DFT results

* Nb3CN2 [Amm2]: r2SCAN meta-GGA volume 12 Å³ per atom
* CdSb2 [P43212]: GGA-PBEsol volume 35 Å³ per atom
* Na$_{3}$Ir$_{3}$SeS$_{5}$ [#8]: r2SCAN+SOC volume 18 Å³ per atom
* NiAg$_{4}$Sn [#12]: HSEsol volume 16 Å³ per atom
* ordered In$_{0.8}$Al$_{0.2}$Sb$_{0.4}$P$_{0.6}$ [#8]: DFT-LDA volume 27 Å³ per atom
* Rb2AgCuTe2 [No. 187]: PBEsol+D3(BJ) volume 29 Å³ per atom
* InGaAl4N3P3 [No. 8], uniaxially strained by -1.5% along [100]: SevenNet-l3i5 (machine-learned potential) volume 16 Å³ per atom
* AuBiAs [#156]: GGA-PBEsol volume 23 Å³ per atom
* ordered Sn$_{0.6}$Si$_{0.4}$ [#44], uniaxial strain ε = -1% along [010]: GGA-PBEsol volume 28 Å³ per atom
* Ga$_{2}$B$_{2}$AsBi$_{3}$ [#5]: vdW-DF3-opt2 volume 24 Å³ per atom
* Mo2GaC MAX phase [P63/mmc]: PET-OMat-S (machine-learned potential) volume 13 Å³ per atom
* AgCuIn$_{2}$S$_{2}$Te$_{2}$ [#5]: HSE06 hybrid DFT volume 27 Å³ per atom
* CrAuSe$_{4}$ [#10]: GGA-PBEsol volume 21 Å³ per atom
* RbNaS [#129], uniaxial strain ε = +1% along [001]: PET-MAD-S 1.6 (machine-learned potential) volume 28 Å³ per atom [lab value: unstrained RbNaS (P4/nmm): volume = 27.78 Å³/atom (diffraction)]
* Cd3Ga3Sb3Se2S [Cm]: HSE06 hybrid DFT volume 28 Å³ per atom
* Cu3TaSe4 [P-43m]: DFT-LDA volume 21 Å³ per atom
* Hf$_{3}$MoGa$_{2}$ [#10]: r2SCAN+SOC volume 18 Å³ per atom
* Na$_{2}$SrSiO$_{4}$ [#121]: DFT-LDA volume 13 Å³ per atom
* Ge$_{2}$Si [#44], uniaxial strain ε = -3% along [001]: PET-OMat-S (machine-learned potential) volume 22 Å³ per atom
* Sc$_{4}$OSe$_{3}$ [#65]: MACE-MPA-0 (machine-learned potential) volume 18 Å³ per atom
* ordered In$_{0.4}$Ga$_{0.6}$Sb [#160]: HSE06 hybrid DFT volume 31 Å³ per atom
* FrCs$_{5}$H$_{2}$F$_{4}$ [#12]: GGA-PBEsol volume 28 Å³ per atom
* ordered In$_{0.25}$Al$_{0.75}$As$_{0.25}$Sb$_{0.75}$ [#8], under biaxial strain of +3% in the (001) plane: HSE06 hybrid DFT volume 30 Å³ per atom
* HgZn3SeTe3 [Amm2]: r2SCAN meta-GGA volume 29 Å³ per atom
* Y2Au2Ga [Cmmm]: MACE-MPA-0 (machine-learned potential) volume 23 Å³ per atom
* ordered Mg$_{0.8}$Zn$_{0.2}$S$_{0.2}$Se$_{0.8}$ [#160]: GGA-PBEsol volume 25 Å³ per atom
* BaAuSb [I41md]: GGA-PBEsol volume 30 Å³ per atom [lab value: BaAuSb (P63/mmc): volume = 30.23 Å³/atom (diffraction)]
* VSi [#198]: HSE06 hybrid DFT volume 13 Å³ per atom
* MgGa$_{2}$Al$_{2}$ [#139]: r2SCAN+SOC volume 19 Å³ per atom
* ordered Sn$_{0.25}$Ge$_{0.5}$Si$_{0.25}$ [#25]: WC volume 25 Å³ per atom
* WNi$_{3}$ [#223]: r2SCAN+rVV10 volume 12 Å³ per atom
* 1T-palladium disulfide: DFT-LDA (remark: doubtful: it relaxed to a cell whose proportions differ from the given one's by over 8%) volume 16 Å³ per atom [lab value: PdS2 (Pbca): volume = 18.99 Å³/atom (diffraction)]